Computed values

With DFT (r2SCAN), we obtain for the (111) surface of Li2BF5 [I41/amd, No. 141] a surface energy of 0.39 J/m2. With DFT (r2SCAN), we obtain for BaZnCO3F2 [P63/m, No. 176] a magnetic moment of 0.00 μB/atom. Calculations on SnZnAg2SeS3 [Cm, No. 8] with r2SCAN+rVV10 yield a density of 5.12 g/cm³, an energy above competing phases of 39 meV/atom and a cohesive energy of 3.37 eV/atom. Calculations on AuMg2Ca [Cmcm, No. 63] with DFT (r2SCAN) yield a density of 4.97 g/cm³, an energy above competing phases of -8 meV/atom, a cohesive energy of 2.76 eV/atom and a states at Fermi level of 0.45 per eV per atom. With DFT (r2SCAN), we obtain for a neutral O-site vacancy in Mo2Gd2O7 [Fd-3m, No. 227] a change of the net moment by a vacancy of 2 μB. Calculations on GeAs [C2/m, No. 12] with DFT (r2SCAN) yield a density of 4.75 g/cm³, an energy above competing phases of -13 meV/atom and a cohesive energy of 3.42 eV/atom. In the lab, GeAs (C2/m) shows a density of 5.37 g/cm³ (SiAs type, directly measured density). Calculations on ZnGeO3 [Pnma, No. 62] with hybrid DFT (HSE06) (remark: or more) yield a least vertical distance from the electrons' band to the next, near its edge, in HSE06 of 3 eV. With r2SCAN+rVV10, we obtain for beta-MoZnO4 a formation energy of -2.03 eV/atom. In experiments on MoZnO4 (P-1), the formation enthalpy is -1139.7 kJ/mol, or -1.9687 eV/atom. Calculations on Cu3PdLa3 [Cmcm, No. 63] with DFT (r2SCAN) yield a density of 7.61 g/cm³, an energy above competing phases of 51 meV/atom, a cohesive energy of 4.26 eV/atom and a states at Fermi level of 0.71 per eV per atom. Calculations on the (111) surface of W3Fe3N [Fd-3m] with DFT (r2SCAN) yield a surface energy of 2.54 J/m2. Calculations on BaCu2SnS4 [P3121] with hybrid DFT (HSE06) yield a calculated least direct gap of 1.63 eV. As measured, it has a band gap of 1.96 eV (powder). With r2SCAN, against HSE06's band edges, we obtain for a P-for-S substitution in 15R-ZnS a defect's acceptor level, above the valence-band top of 1.07 eV and a defect's deepest level, from the nearer band edge of 1.07 eV. With DFT (r2SCAN), we obtain for interstitial Li in SmPt4Al6 [P-6m2] (remark: 4f moments left out) a binding energy of one added Li atom of -1.44 eV, a voltage for one added Li atom of -1.44 V, a volume that one added Li atom takes up of 8.4 Å³ and a change of the cell's net moment with one Li atom added of 0.00 μB. Calculations on Zn2Au8Sb [C2/m, No. 12] with DFT (r2SCAN) yield a formation energy of -0.06 eV/atom. With the study of doping limits (r2SCAN+rVV10, against HSE06's band edges), we obtain for SnZnNa2O4 [P2/m, No. 10] a n-type doping limit below the conduction-band bottom of -0.006 eV and a p-type doping limit above the valence-band top of 0.66 eV. With DFT (r2SCAN), we obtain for a single lutetium impurity atom in PtRh2 [Pnma, No. 62] a heat of solution of Lu of -2.56 eV, a heat of solution of Lu at saturation of 1.79 eV, a change of volume by one atom of Lu of 7.4 Å³ and a binding energy of Lu with a vacancy of 0.19 eV.